ilmenite-type NaNbO3 in R-3 by PBEsol => V/N 12.8 Å^3/atom [experimental value: volume = 12.83 Å³/atom (diffraction)]
CoNiFe in Imm2 by EAM (force field) => lowest optical phonon frequency at Γ (imaginary shown as negative) 155.1 cm⁻¹
1T-NbSe2, at 4 gigapascals by rVV10 => near-Fermi-level density of states (DOS, window half-width ≈ 0.2 eV) 0.582 states/eV per atom, mean Fermi velocity ⟨v_F⟩ 4.828 10⁵ m/s
CoNiW2Sb4 in P-3m1 by LDA => V/N 17.8 Å^3/atom
KTlS in P3m1 by GW (G₀W₀@HSE06) => computed energy band gap 2.78 eV
NbCoMo4 in Cmm2 by PET-MAD-S 1.6 (machine-learned potential) => lowest optical phonon frequency at Γ (imaginary shown as negative) 49.55 cm⁻¹
SnGe2 in Imm2 by GFN1-xTB (tight binding) => V/N 26.7 Å^3/atom
BaAgSn in C2 by HSE06 => V/N 30.3 Å^3/atom
Al3GaC2O2 in Fmm2, uniaxial strain ∥ [010]: +0.8% by LDA => strain-induced change in total energy 0.510 meV per atom, uniaxial stress σ (positive in tension) 1.833 GPa
InFeBr6 in P-1 by HSE06 => formation energy -0.81 eV per atom
Sc2HfIn in P4/mmm by LDA => V/N 21.1 Å^3/atom
PdCu4Sb in F-43m, at 12 gigapascals by r²SCAN => lowest optical phonon frequency at Γ (imaginary shown as negative) 53.72 cm⁻¹